Computed values

According to GGA-PBEsol, rhombohedral BeCd3Zn3Se7 (R3m) has a hole mass (harmonic mean over directions) of 0.251 m_e.

At the GGA-PBEsol level, hexagonal InAlO3 (P63/mmc) shows a hole mass (harmonic mean over directions) of 1.448 m_e.

According to PBE+D3(BJ), rhombohedral In2PI (R3m) (at 1 gigapascals) has a hole mass (harmonic mean over directions) of 0.408 m_e.

Measurements on unstrained ZnS (P63mc) find a hole mass of 0.49 m_e (in the basal plane, top). At the GGA-PBEsol level, wurtzite zinc(II) sulfide (P63mc) (-3.6% [11-20] uniaxial strain, lateral dimensions fixed) shows a hole mass (harmonic mean over directions) of 0.433 m_e, an energy relative to the unstrained cell of 10.84 meV/atom and a uniaxial stress, positive in tension of -4.871 GPa.

According to GGA-PBEsol, trigonal Cu2GaAlO4 (P-3m1) (remark: doubtful) has a hole mass (harmonic mean over directions) of 7.321 m_e.

At the GGA-PBE level, tetragonal Ga3Al2Sb5 (I-4m2) (remark: doubtful: the gap is so narrow that the bands may be inverted) shows a hole mass (harmonic mean over directions) of 0.053 m_e.

At the GGA-PBEsol level, monoclinic hafnium zirconate (P21) (+3.6% biaxial strain parallel to (010), zero out-of-plane strain) (remark: doubtful) shows a hole mass (harmonic mean over directions) of 2.886 m_e.

At the GGA-PBEsol level, rhombohedral Al5BN6 (R3) (biaxially strained by +1% in the (0001) plane) shows a hole mass (harmonic mean over directions) of 0.675 m_e, an energy relative to the unstrained cell of 2.770 meV/atom and a mean in-plane stress, positive in tension of 4.684 GPa.

At the RPBE level, cubic caesium antimonide (Fm-3m) shows a hole mass (harmonic mean over directions) of 0.777 m_e.

As measured, GaSe (phase not stated) has a hole mass of 0.5 m_e (density-of-states, approximate value, p-type, Hall constant). According to r²SCAN, γ-gallium(II) selenide (R3m) (biaxially strained by +2% in the (0001) plane) has a hole mass (harmonic mean over directions) of 0.261 m_e.

At the LAK level, tetragonal WMoO6 (P4/nmm) (remark: doubtful: the gap is so narrow that the bands may be inverted) shows a hole mass (harmonic mean over directions) of 1.567 m_e.

When ZnO (wurtzite, P63mc) is measured, the hole mass is 0.59 m_e (single value). At the GGA-PBEsol level, ZnO (F-43m) shows a hole mass (harmonic mean over directions) of 0.336 m_e.

According to GGA-PBE, a sheet of Mo2S3Te has a hole mass (harmonic mean over directions) of 4.085 m_e.

According to GGA-PBE, trigonal NaCuCl2 (P3m1) (remark: doubtful) has a hole mass (harmonic mean over directions) of 1.394 m_e.

According to LDA, NbS2Cl2 (C2/m) (-2.4% uniaxial strain along [100]) (remark: doubtful) has a hole mass (harmonic mean over directions) of 1.884 m_e.

At the rev-vdW-DF2 level, monoclinic Sc4SiO8 (C2/m) (at 1.5 gigapascals) shows a hole mass (harmonic mean over directions) of 1.927 m_e.

According to r²SCAN, NaRb3H4 (Pmmm) (remark: doubtful) has a hole mass (harmonic mean over directions) of 0.904 m_e.

At the r²SCAN level, Y4Sc2InGaN8 (Cm) (-3.6% biaxial strain in the (001) plane) shows a hole mass (harmonic mean over directions) of 0.673 m_e.

According to LDA, LaYSc2O6 (Cm) (+1% biaxial strain in the (001) plane) (remark: doubtful) has a hole mass (harmonic mean over directions) of 1.701 m_e.

According to GGA-PBE, YScInAlO6 (R3) (+3% uniaxial strain along [1-100], other dimensions held) (remark: doubtful) has a hole mass (harmonic mean over directions) of 1.744 m_e.

According to rev-vdW-DF2, SnZnS2 (R3m) (on the lattice of SnZnSe2) (remark: doubtful) has a hole mass (harmonic mean over directions) of 0.762 m_e.

At the vdW-DF-cx level, Na2Zn2CSe (P4mm) shows a hole mass (harmonic mean over directions) of 0.795 m_e.

At the AM05 level, rhombohedral GaAlO3 (R3) (remark: doubtful) shows a hole mass (harmonic mean over directions) of 2.012 m_e.

According to r²SCAN, orthorhombic zirconium oxide (Pbcn) has a hole mass (harmonic mean over directions) of 2.096 m_e and a highest zone-centre vibration of the computed cell of 767.3 cm⁻¹.

At the vdW-DF-cx level, rhombohedral MgHgS2 (R3m) shows a hole mass (harmonic mean over directions) of 0.275 m_e, a shear modulus (Hill average) of 13.20 GPa, a Young's modulus (Hill average) of 36.76 GPa, an elastic constant C11 of 82.36 GPa and an elastic constant C12 of 50.98 GPa.

At the GGA-PBEsol level, monoclinic InGa2Al3N6 (Cm) shows a hole mass (harmonic mean over directions) of 0.700 m_e.

According to r²SCAN, monoclinic H4MnO2Br2 (C2/m) (+1% uniaxial strain parallel to [010]) (remark: not the ground state; doubtful) has a hole mass (harmonic mean over directions) of 1.625 m_e.

At the r²SCAN level, a free-standing 2D crystal of sodium hexachloroniobate(V) (remark: doubtful) shows a hole mass (harmonic mean over directions) of 3.907 m_e.

According to GGA-PBEsol, ScGaO3 (P63/mmc) has a hole mass (harmonic mean over directions) of 1.074 m_e.

According to r²SCAN, orthorhombic HfZr3O8 (C222) (biaxially strained by +0.75% in the (001) plane) (remark: doubtful) has a hole mass (harmonic mean over directions) of 1.236 m_e.

At the GGA-PBE level, orthorhombic NaTlO (Pnma) (at 8 gigapascals) shows a hole mass (harmonic mean over directions) of 1.012 m_e.

At the LDA level, cubic zirconium(IV) iodide (P-43m) (biaxially strained by -1% in the (001) plane) shows a hole mass (harmonic mean over directions) of 0.934 m_e, an energy relative to the unstrained cell of 0.564 meV/atom and a mean in-plane stress, positive in tension of -0.175 GPa.